## tetragonal PdS
r²SCAN0 results
enthalpy of formation: -0.61 eV/atom
measured: formation enthalpy -75 kJ/mol

## Ti2Ag (I4/mmm)
BLYP results
enthalpy of formation: -0.07 eV/atom
measured: formation enthalpy -6.901 kJ/mol (powder, direct synthesis calorimetry)

## B2 RuAl (Pm-3m)
B3LYP results
shear modulus (isotropic average): 92.4 GPa
E_iso: 241 GPa
ν (polycrystalline): 0.305
elastic tensor component C11: 314 GPa
elastic tensor component C12: 153 GPa
elastic tensor component C13: 153 GPa
measured: shear modulus 106 GPa (polycrystal, experimental column of Table 8), Young's modulus 271 GPa (polycrystal, experimental column of Table 8), Poisson's ratio 0.28 (polycrystal, experimental column of Table 8)

## claudetite (As2O3)
r²SCAN+rVV10 results
calculated E_gap: 4.20 eV
measured: band gap 4.0 eV (monoclinic)

## L10 FePt
AM05 results
unit-cell edge length a: 2.706 Å
c lattice constant: 3.622 Å
measured: a = 2.722, c = 3.7 Å (diffraction)

## rock-salt SnTe (Fm-3m), on the r2SCAN structure
QSGW with the vertex results
calculated E_gap: 0.36 eV
measured: band gap 0.18 eV (NaCl type, 300 K)

## K2Te (Fm-3m)
PBE0 results
unit-cell edge length a: 8.186 Å
measured: a = 8.148 Å (C1)

## K2PdSe10 (Pbam)
HSEsol results
calculated E_gap: 1.63 eV

## tetragonal KCuF3 (I4/mcm, #140)
BLYP results
remark: the highest of several in any direction
ωLO(q → 0): 475 1/cm

## GdFe3(BO3)4 (R32)
PBE results
unit-cell edge length a: 9.639 Å
measured: a = 9.52, c = 7.544 Å (trigonal huntite type, single crystal, 293 K, hexagonal setting, single-crystal X-ray diffraction)

## ScF3 (Pm-3m)
RPBE results
mean atomic volume: 17.3 Å³/atom
measured: volume 16.15 Å³/atom (300 K, diffraction)

## La2ZrS5 (Pnma, #62)
optB88-vdW results
calculated direct gap Eg^dir: 1.15 eV

## gamma-CuI (F-43m, #216), on the r2SCAN+rVV10 structure
PBEsol results
remark: on the structure from r²SCAN+rVV10
electronic dielectric constant: 6.66
measured: electronic permittivity 5.5 (zincblende)

## Re2Al (I4/mmm, #139)
vdW-DF2 results
unit-cell edge length a: 3.055 Å
c lattice constant: 9.812 Å
measured: a = 2.98, c = 9.58 Å (powder)

## hexagonal La2O2S (P-3m1, #164)
r²SCAN0 results
calculated E_gap: 4.99 eV

## wolframite-type ZnWO4
r²SCANh results
remark: of the electrons alone, at long wavelengths
refraction index: 2.15
linear birefringence: 0.148
measured: refractive index 2.2

## rock-salt YbS
RPBE results
remark: the same as without the splitting, since it is a metal in RPBE
highest Γ phonon frequency (with NAC): 195 1/cm
measured: zone-centre LO phonon 276 cm⁻¹ (77 K, IR)

## Mg48Si34O85(OH)62 (Pm, #6)
LDA results
unit-cell edge length a: 7.077 Å
length of lattice vector b: 9.144 Å
c lattice constant: 42.911 Å
lattice parameter β: 90.74 deg

## LiIO3 (P63)
HSEsol results
electronic dielectric constant: 3.41
measured: electronic permittivity 3.06 (along c, measured optical dielectric tensor)

## skutterudite LaOs4Sb12
rev-vdW-DF2 results
unit-cell edge length a: 9.389 Å
measured: a = 9.308 Å

## PtPb (P63/mmc)
HSE06 results
enthalpy of formation: -0.35 eV/atom
measured: formation enthalpy -69.39 kJ/mol (high-temperature direct synthesis calorimetry)

## green phase BaY2CuO5
HSE06 results
calculated E_gap: 3.78 eV

## rock-salt MgS (Fm-3m, #225)
optB86b-vdW results
unit-cell edge length a: 5.205 Å
measured: a = 5.2 Å (cubic, 298 K)

## K2S (Fm-3m), on the r2SCAN+rVV10 structure
diffusion Monte Carlo results
atomization energy per atom: 2.88 eV/atom
measured: cohesive energy 2.89 eV per atom (heats of formation)

## CaF2 (Fm-3m)
SCAN results
shear modulus (isotropic average): 44.8 GPa
E_iso: 116 GPa
ν (polycrystalline): 0.292
elastic tensor component C11: 176 GPa
elastic tensor component C12: 51.4 GPa
elastic tensor component C13: 51.4 GPa
measured: shear modulus 42.4 GPa (fluorite, 298 K, isotropic average), Young's modulus 110 GPa (295.5 K, Hill average of single-crystal constants), Poisson's ratio 0.283 (298 K, adiabatic, Hill average of single-crystal elastic constants, ultrasonic), C11 164 GPa (cubic, single crystal, 298 K), C12 46.6 GPa (fluorspar, single crystal, 298 K)

## AlCl3 (C2/m, #12)
RPBE results
mean atomic volume: 29.4 Å³/atom
measured: volume 22.09 Å³/atom (diffraction)

## CsYZnSe3 (Cmcm, #63)
LDA results
mean atomic volume: 27.8 Å³/atom
measured: volume 29.82 Å³/atom (153 K, diffraction)

## EuCdGeS4 (Ama2, #40)
PBE results
enthalpy of formation: -0.97 eV/atom

## SrMgF4 (P21), on the r2SCAN structure
G0W0@HSE06 results
calculated E_gap: 12.12 eV

## zinc-blende GaN
PBEsol results
enthalpy of formation: -0.58 eV/atom
measured: GaN (P63mc): formation enthalpy -130 kJ/mol (a quantity whose measured values have been debated)

## perovskite LaInO3
PBE+D3 results
unit-cell edge length a: 5.977 Å
length of lattice vector b: 8.273 Å
c lattice constant: 5.736 Å
measured: a = 5.92, b = 8.2, c = 5.71 Å (polycrystal, 95% dense, powder X-ray diffraction, on the paper's own axes)

## rock-salt CaO (Fm-3m)
AM05 results
elastic tensor component C33: 217 GPa
elastic tensor component C44: 77.8 GPa
elastic tensor component C66: 77.8 GPa
measured: C44 80.03 GPa (single crystal, 300 K, resonant ultrasound spectroscopy)